{"compound": "CoAu₅", "system": "(101)-oriented film, about 11 Å thick ({331} on the underlying cubic axes), with Ag for the outermost Au", "method": "HSE06", "calculated E_gap [eV]": 0.0}
{"compound": "tetragonal Pd₄Ag₅", "space_group": "I4/mmm, no. 139", "method": "HSE12s", "calculated E_gap [eV]": 0.0}
{"compound": "triclinic BaAgF₅", "space_group": "P1̄, no. 2", "method": "HISS", "calculated E_gap [eV]": 4.0}
{"compound": "TiTa₂Ru₄Al", "system": "(110)-oriented film, about 9 Å thick", "method": "HISS", "calculated E_gap [eV]": 0.0}
{"compound": "m-hafnium dioxide", "method": "sX-LDA", "calculated E_gap [eV]": 5.2, "observed": "band gap 6.0 eV (monoclinic, approximate)"}
{"compound": "rhombohedral strontium dithionate", "space_group": "R3, no. 146", "system": "two-dimensional crystal, 1 layer", "method": "r2SCAN", "calculated E_gap [eV]": 6.5}
{"compound": "monoclinic InSbS", "space_group": "Cm, no. 8", "method": "TASK", "calculated E_gap [eV]": 1.5}
{"compound": "Nb2W3Mo4", "space_group": "P-3m1", "method": "HISS+SOC", "calculated E_gap [eV]": 0.0}
{"compound": "tetragonal Pb₄SnS₅(110) surface", "space_group": "I4/m, no. 87", "system": "19.7 Å film", "method": "HISS", "calculated E_gap [eV]": 1.0, "observed": "bulk Pb0.8Sn0.2S (alloy, Pnma): band gap 1.22 eV (295 K, diffuse reflectance)"}
{"compound": "Sr2MnTeO6", "space_group": "I4/m", "system": "(100) surface, 8.4 Å film", "method": "HSE06", "remark": "not the ground state; doubtful: the run may have ended in a false, metastable or unconverged electronic or spin state", "calculated E_gap [eV]": 0.0}
{"compound": "monoclinic FeCo₄Ni₈(100) surface", "space_group": "C2/m, no. 12", "system": "7.8 Å film", "method": "HSE06", "calculated E_gap [eV]": 0.0}
{"compound": "RbVBr3", "space_group": "P63/mmc", "system": "(10-10) surface, 19.0 Å film", "method": "PBEsol+DMFT", "calculated E_gap [eV]": 1.7}
{"compound": "monoclinic Pt₃Sn₂SeS₉", "space_group": "Cm, no. 8", "system": "two-dimensional crystal, 1 layer", "method": "r2SCAN+D3(BJ)", "calculated E_gap [eV]": 1.2}
{"compound": "orthorhombic KInAu₂I₄", "space_group": "I222, no. 23", "method": "HSEsol", "calculated E_gap [eV]": 3.2}
{"compound": "monoclinic K₂ThAu₂Te₄(010) surface", "space_group": "C2/m, no. 12", "system": "9.1 Å film", "method": "HSE06", "calculated E_gap [eV]": 1.5}
{"compound": "BiO2", "space_group": "C2/c", "system": "(110) surface, 15.4 Å film", "method": "r2SCAN", "calculated E_gap [eV]": 0.0, "observed": "bulk BiO2 (monoclinic, C2/c): optical gap 2.0 eV (powder, UV-Vis diffuse reflectance)"}